Calculated properties

NbV3P4O20 [C2], temperature: 300
functional: Boltzmann equation in PET-MAD, on a structure that the potential relaxed and DFT didn't
Tr(κ$_L$)/3 at 300 K (BTE, ML interatomic potential): 7.14 W m⁻¹ K⁻¹
phonon thermal conductivity in the direction of highest conductivity at 300 K from Boltzmann transport calculations with an ML potential: 9.57 W m⁻¹ K⁻¹
lowest principal lattice thermal conductivity (LTC) at 300 K from a phonon BTE calculation with a machine learning potential (MLP): 3.11 W m⁻¹ K⁻¹
lattice thermal conductivity anisotropy ratio κ$_{max}$/κ$_{min}$ at 300 K (BTE, machine-learned potential): 3.07
MLIP-BTE average κ$_{lat}$ at 300 K with no isotope scattering: 7.15 W m⁻¹ K⁻¹
phonon ⟨Γ/ω⟩ at 300 K (MLIP, BTE): 1.43 %

GaGe2Si4As [Pmm2], temperature: 300
functional: Boltzmann equation in PET-MAD, on a structure that the potential relaxed and DFT didn't
Tr(κ$_L$)/3 at 300 K (BTE, ML interatomic potential): 49.90 W m⁻¹ K⁻¹
phonon thermal conductivity in the direction of highest conductivity at 300 K from Boltzmann transport calculations with an ML potential: 57.14 W m⁻¹ K⁻¹
lowest principal lattice thermal conductivity (LTC) at 300 K from a phonon BTE calculation with a machine learning potential (MLP): 37.17 W m⁻¹ K⁻¹
lattice thermal conductivity anisotropy ratio κ$_{max}$/κ$_{min}$ at 300 K (BTE, machine-learned potential): 1.54
MLIP-BTE average κ$_{lat}$ at 300 K with no isotope scattering: 54.55 W m⁻¹ K⁻¹
phonon ⟨Γ/ω⟩ at 300 K (MLIP, BTE): 0.35 %

calcium oxide (CaO) [P6$_3$/mmc], temperature: 300, grain: 20
functional: Boltzmann equation in PET-MAD, on a structure that the potential relaxed and DFT didn't
Tr(κ$_L$)/3 at 300 K (BTE, ML interatomic potential): 41.24 W m⁻¹ K⁻¹
phonon thermal conductivity in the direction of highest conductivity at 300 K from Boltzmann transport calculations with an ML potential: 57.20 W m⁻¹ K⁻¹
lowest principal lattice thermal conductivity (LTC) at 300 K from a phonon BTE calculation with a machine learning potential (MLP): 33.26 W m⁻¹ K⁻¹
lattice thermal conductivity anisotropy ratio κ$_{max}$/κ$_{min}$ at 300 K (BTE, machine-learned potential): 1.72
MLIP-BTE average κ$_{lat}$ at 300 K with no isotope scattering: 42.36 W m⁻¹ K⁻¹
phonon ⟨Γ/ω⟩ at 300 K (MLIP, BTE): 1.23 %
experimental value: CaO (Fm-3m): thermal conductivity = 30 W/(m K) (300 K)

CsCuO [I4$_1$/acd], temperature: 300
functional: Boltzmann equation in PET-MAD, on a structure that the potential relaxed and DFT didn't
Tr(κ$_L$)/3 at 300 K (BTE, ML interatomic potential): 0.52 W m⁻¹ K⁻¹
phonon thermal conductivity in the direction of highest conductivity at 300 K from Boltzmann transport calculations with an ML potential: 0.66 W m⁻¹ K⁻¹
lowest principal lattice thermal conductivity (LTC) at 300 K from a phonon BTE calculation with a machine learning potential (MLP): 0.45 W m⁻¹ K⁻¹
lattice thermal conductivity anisotropy ratio κ$_{max}$/κ$_{min}$ at 300 K (BTE, machine-learned potential): 1.48
MLIP-BTE average κ$_{lat}$ at 300 K with no isotope scattering: 0.52 W m⁻¹ K⁻¹
phonon ⟨Γ/ω⟩ at 300 K (MLIP, BTE): 7.82 %

Sn$_2$Ge [Cmcm], temperature: 300
functional: Boltzmann equation in PET-MAD, on a structure that the potential relaxed and DFT didn't
Tr(κ$_L$)/3 at 300 K (BTE, ML interatomic potential): 7.17 W m⁻¹ K⁻¹
phonon thermal conductivity in the direction of highest conductivity at 300 K from Boltzmann transport calculations with an ML potential: 8.21 W m⁻¹ K⁻¹
lowest principal lattice thermal conductivity (LTC) at 300 K from a phonon BTE calculation with a machine learning potential (MLP): 5.17 W m⁻¹ K⁻¹
lattice thermal conductivity anisotropy ratio κ$_{max}$/κ$_{min}$ at 300 K (BTE, machine-learned potential): 1.59
MLIP-BTE average κ$_{lat}$ at 300 K with no isotope scattering: 7.41 W m⁻¹ K⁻¹
phonon ⟨Γ/ω⟩ at 300 K (MLIP, BTE): 1.09 %

Be$_2$B$_2$O$_5$ [C2], temperature: 300
functional: Boltzmann equation in PET-MAD, on a structure that the potential relaxed and DFT didn't
Tr(κ$_L$)/3 at 300 K (BTE, ML interatomic potential): 55.27 W m⁻¹ K⁻¹
phonon thermal conductivity in the direction of highest conductivity at 300 K from Boltzmann transport calculations with an ML potential: 73.65 W m⁻¹ K⁻¹
lowest principal lattice thermal conductivity (LTC) at 300 K from a phonon BTE calculation with a machine learning potential (MLP): 41.23 W m⁻¹ K⁻¹
lattice thermal conductivity anisotropy ratio κ$_{max}$/κ$_{min}$ at 300 K (BTE, machine-learned potential): 1.79
MLIP-BTE average κ$_{lat}$ at 300 K with no isotope scattering: 55.99 W m⁻¹ K⁻¹
phonon ⟨Γ/ω⟩ at 300 K (MLIP, BTE): 0.47 %

Pb$_3$Cu$_2$O$_4$ [P4$_2$/nnm], temperature: 300
functional: Boltzmann equation in PET-MAD, on a structure that the potential relaxed and DFT didn't
Tr(κ$_L$)/3 at 300 K (BTE, ML interatomic potential): 1.25 W m⁻¹ K⁻¹
phonon thermal conductivity in the direction of highest conductivity at 300 K from Boltzmann transport calculations with an ML potential: 1.25 W m⁻¹ K⁻¹
lowest principal lattice thermal conductivity (LTC) at 300 K from a phonon BTE calculation with a machine learning potential (MLP): 1.24 W m⁻¹ K⁻¹
lattice thermal conductivity anisotropy ratio κ$_{max}$/κ$_{min}$ at 300 K (BTE, machine-learned potential): 1.01
MLIP-BTE average κ$_{lat}$ at 300 K with no isotope scattering: 1.25 W m⁻¹ K⁻¹
phonon ⟨Γ/ω⟩ at 300 K (MLIP, BTE): 3.92 %

NaBaI$_2$Br [Pnma], temperature: 300
functional: Boltzmann equation in PET-MAD, on a structure that the potential relaxed and DFT didn't
Tr(κ$_L$)/3 at 300 K (BTE, ML interatomic potential): 0.55 W m⁻¹ K⁻¹
phonon thermal conductivity in the direction of highest conductivity at 300 K from Boltzmann transport calculations with an ML potential: 0.60 W m⁻¹ K⁻¹
lowest principal lattice thermal conductivity (LTC) at 300 K from a phonon BTE calculation with a machine learning potential (MLP): 0.48 W m⁻¹ K⁻¹
lattice thermal conductivity anisotropy ratio κ$_{max}$/κ$_{min}$ at 300 K (BTE, machine-learned potential): 1.26
MLIP-BTE average κ$_{lat}$ at 300 K with no isotope scattering: 0.55 W m⁻¹ K⁻¹
phonon ⟨Γ/ω⟩ at 300 K (MLIP, BTE): 4.70 %

zinc tin phosphide (ZnSnP$_2$) [P$\bar{4}$m2], temperature: 300, grain: 20
functional: Boltzmann equation in PET-MAD, on a structure that the potential relaxed and DFT didn't
Tr(κ$_L$)/3 at 300 K (BTE, ML interatomic potential): 43.86 W m⁻¹ K⁻¹
phonon thermal conductivity in the direction of highest conductivity at 300 K from Boltzmann transport calculations with an ML potential: 45.16 W m⁻¹ K⁻¹
lowest principal lattice thermal conductivity (LTC) at 300 K from a phonon BTE calculation with a machine learning potential (MLP): 41.24 W m⁻¹ K⁻¹
lattice thermal conductivity anisotropy ratio κ$_{max}$/κ$_{min}$ at 300 K (BTE, machine-learned potential): 1.10
MLIP-BTE average κ$_{lat}$ at 300 K with no isotope scattering: 51.79 W m⁻¹ K⁻¹
phonon ⟨Γ/ω⟩ at 300 K (MLIP, BTE): 0.44 %
experimental value: ZnSnP2 (I-42d): thermal conductivity = 4.2 W/(m K) (polycrystal, 300 K, flash thermal diffusivity)

CsSr$_2$I$_5$ [Cmcm], temperature: 300
functional: Boltzmann equation in PET-MAD, on a structure that the potential relaxed and DFT didn't
Tr(κ$_L$)/3 at 300 K (BTE, ML interatomic potential): 0.37 W m⁻¹ K⁻¹
phonon thermal conductivity in the direction of highest conductivity at 300 K from Boltzmann transport calculations with an ML potential: 0.59 W m⁻¹ K⁻¹
lowest principal lattice thermal conductivity (LTC) at 300 K from a phonon BTE calculation with a machine learning potential (MLP): 0.16 W m⁻¹ K⁻¹
lattice thermal conductivity anisotropy ratio κ$_{max}$/κ$_{min}$ at 300 K (BTE, machine-learned potential): 3.62
MLIP-BTE average κ$_{lat}$ at 300 K with no isotope scattering: 0.37 W m⁻¹ K⁻¹
phonon ⟨Γ/ω⟩ at 300 K (MLIP, BTE): 4.44 %

Hf$_6$O$_6$N$_6$Te [R$\bar{3}$], temperature: 300
functional: Boltzmann equation in PET-MAD, on a structure that the potential relaxed and DFT didn't
Tr(κ$_L$)/3 at 300 K (BTE, ML interatomic potential): 7.08 W m⁻¹ K⁻¹
phonon thermal conductivity in the direction of highest conductivity at 300 K from Boltzmann transport calculations with an ML potential: 7.27 W m⁻¹ K⁻¹
lowest principal lattice thermal conductivity (LTC) at 300 K from a phonon BTE calculation with a machine learning potential (MLP): 6.99 W m⁻¹ K⁻¹
lattice thermal conductivity anisotropy ratio κ$_{max}$/κ$_{min}$ at 300 K (BTE, machine-learned potential): 1.04
MLIP-BTE average κ$_{lat}$ at 300 K with no isotope scattering: 7.10 W m⁻¹ K⁻¹
phonon ⟨Γ/ω⟩ at 300 K (MLIP, BTE): 2.02 %

InGaN2 [P-4m2], temperature: 300
functional: Boltzmann equation in PET-MAD, on a structure that the potential relaxed and DFT didn't
Tr(κ$_L$)/3 at 300 K (BTE, ML interatomic potential): 93.82 W m⁻¹ K⁻¹
phonon thermal conductivity in the direction of highest conductivity at 300 K from Boltzmann transport calculations with an ML potential: 102.91 W m⁻¹ K⁻¹
lowest principal lattice thermal conductivity (LTC) at 300 K from a phonon BTE calculation with a machine learning potential (MLP): 75.64 W m⁻¹ K⁻¹
lattice thermal conductivity anisotropy ratio κ$_{max}$/κ$_{min}$ at 300 K (BTE, machine-learned potential): 1.36
MLIP-BTE average κ$_{lat}$ at 300 K with no isotope scattering: 100.30 W m⁻¹ K⁻¹
phonon ⟨Γ/ω⟩ at 300 K (MLIP, BTE): 0.30 %

NiO [Fm-3m], temperature: 300, grain: 20
functional: Boltzmann equation in PET-OMat, on a structure that the potential relaxed and DFT didn't
Tr(κ$_L$)/3 at 300 K (BTE, ML interatomic potential): 32.43 W m⁻¹ K⁻¹
phonon thermal conductivity in the direction of highest conductivity at 300 K from Boltzmann transport calculations with an ML potential: 32.43 W m⁻¹ K⁻¹
lowest principal lattice thermal conductivity (LTC) at 300 K from a phonon BTE calculation with a machine learning potential (MLP): 32.43 W m⁻¹ K⁻¹
lattice thermal conductivity anisotropy ratio κ$_{max}$/κ$_{min}$ at 300 K (BTE, machine-learned potential): 1.00
MLIP-BTE average κ$_{lat}$ at 300 K with no isotope scattering: 33.22 W m⁻¹ K⁻¹
phonon ⟨Γ/ω⟩ at 300 K (MLIP, BTE): 2.20 %
experimental value: thermal conductivity = 30 W/(m K) (300 K)

Ruddlesden-Popper SrLa$_2$Al$_2$O$_7$, temperature: 300
functional: Boltzmann equation in PET-MAD, on a structure that the potential relaxed and DFT didn't
Tr(κ$_L$)/3 at 300 K (BTE, ML interatomic potential): 8.82 W m⁻¹ K⁻¹
phonon thermal conductivity in the direction of highest conductivity at 300 K from Boltzmann transport calculations with an ML potential: 9.83 W m⁻¹ K⁻¹
lowest principal lattice thermal conductivity (LTC) at 300 K from a phonon BTE calculation with a machine learning potential (MLP): 6.81 W m⁻¹ K⁻¹
lattice thermal conductivity anisotropy ratio κ$_{max}$/κ$_{min}$ at 300 K (BTE, machine-learned potential): 1.44
MLIP-BTE average κ$_{lat}$ at 300 K with no isotope scattering: 8.83 W m⁻¹ K⁻¹
phonon ⟨Γ/ω⟩ at 300 K (MLIP, BTE): 1.94 %

AuScO2 [P63/mmc], temperature: 300
functional: Boltzmann equation in PET-MAD, on a structure that the potential relaxed and DFT didn't
Tr(κ$_L$)/3 at 300 K (BTE, ML interatomic potential): 20.49 W m⁻¹ K⁻¹
phonon thermal conductivity in the direction of highest conductivity at 300 K from Boltzmann transport calculations with an ML potential: 26.96 W m⁻¹ K⁻¹
lowest principal lattice thermal conductivity (LTC) at 300 K from a phonon BTE calculation with a machine learning potential (MLP): 17.25 W m⁻¹ K⁻¹
lattice thermal conductivity anisotropy ratio κ$_{max}$/κ$_{min}$ at 300 K (BTE, machine-learned potential): 1.56
MLIP-BTE average κ$_{lat}$ at 300 K with no isotope scattering: 20.49 W m⁻¹ K⁻¹
phonon ⟨Γ/ω⟩ at 300 K (MLIP, BTE): 1.28 %

Sr$_2$AlVO$_6$ [Fm$\bar{3}$m], temperature: 300, grain: 20
functional: Boltzmann equation in PET-MAD, on a structure that the potential relaxed and DFT didn't
Tr(κ$_L$)/3 at 300 K (BTE, ML interatomic potential): 9.93 W m⁻¹ K⁻¹
phonon thermal conductivity in the direction of highest conductivity at 300 K from Boltzmann transport calculations with an ML potential: 9.93 W m⁻¹ K⁻¹
lowest principal lattice thermal conductivity (LTC) at 300 K from a phonon BTE calculation with a machine learning potential (MLP): 9.93 W m⁻¹ K⁻¹
lattice thermal conductivity anisotropy ratio κ$_{max}$/κ$_{min}$ at 300 K (BTE, machine-learned potential): 1.00
MLIP-BTE average κ$_{lat}$ at 300 K with no isotope scattering: 9.95 W m⁻¹ K⁻¹
phonon ⟨Γ/ω⟩ at 300 K (MLIP, BTE): 2.35 %